Be2SiO4 (Pnma) by r2SCAN -> formation energy per atom -2.94 eV atom⁻¹ [expt.: Be2SiO4 (phenakite, R-3): formation enthalpy -2143.1 kJ/mol (298 K)]
InTaO3 (Fd-3m) by r2SCAN -> formation energy per atom -2.44 eV atom⁻¹
NaBa3Nd3Si6O20 (Ama2) by r2SCAN -> formation energy per atom -3.30 eV atom⁻¹
Sb2O2ClF (Pc) by r²SCAN+rVV10 -> formation energy per atom -1.57 eV atom⁻¹
HgBe4TeSe3 (R3m) by r2SCAN -> formation energy per atom -0.67 eV atom⁻¹
HfTi2O6 (P21/c), spin-paired calculation by HSE06 -> formation energy per atom -3.28 eV atom⁻¹
KCa3Nb4O12 (Im-3) by r2SCAN -> formation energy per atom -3.01 eV atom⁻¹
fluorite-type scandium dihydride (Fm-3m) by r2SCAN -> formation energy per atom -0.75 eV atom⁻¹ [expt.: formation enthalpy -200.4 kJ/mol (CaF2 type, 298 K)]
Cd2Te3I2Br2 (P-3m1) by r²SCAN+rVV10 -> formation energy per atom -0.54 eV atom⁻¹
Sc7Se3S5 (R3m) by revTPSS -> formation energy per atom -1.97 eV atom⁻¹
CsIn2SbAs (Pmmn) by PBEsol -> formation energy per atom -0.29 eV atom⁻¹
Sc3ZnB4 (P-6m2) by r2SCAN -> formation energy per atom -0.69 eV atom⁻¹
RbBaSb (P63/mmc) by r²SCAN+rVV10 -> formation energy per atom -1.02 eV atom⁻¹
Mg3IrPt2Bi3 (P3m1) by r²SCAN+rVV10 -> formation energy per atom -0.44 eV atom⁻¹
Ag2Be6GaAlO10 (Pm) by r2SCAN -> formation energy per atom -2.47 eV atom⁻¹
PtGeTe (P213) by r²SCAN+rVV10 -> formation energy per atom -0.49 eV atom⁻¹
CuV2S4 (F-43m) by r2SCAN -> formation energy per atom -1.00 eV atom⁻¹
ordered Ga0.2Al0.8Sb (I-4) by r2SCAN -> formation energy per atom -0.26 eV atom⁻¹
Gd2Be3W2O12 (I41/acd) by r2SCAN -> formation energy per atom -2.87 eV atom⁻¹
Lu2CrTh3O12 (P-42m) by r2SCAN -> formation energy per atom -3.57 eV atom⁻¹
TaWSi4 (F222) by r²SCANh -> formation energy per atom -0.30 eV atom⁻¹
Y2Au6Cd (Immm) by r2SCAN -> formation energy per atom -0.65 eV atom⁻¹
In3SbSe2 (I4/mmm) by r²SCAN+rVV10 -> formation energy per atom -0.44 eV atom⁻¹
sodium tantalum oxide (R3c) by r2SCAN -> formation energy per atom -2.90 eV atom⁻¹ [expt.: NaTaO3 (orthorhombic perovskite, Pnma): formation enthalpy -1378 kJ/mol (powder, 298 K, oxide melt solution calorimetry with thermochemical cycle)]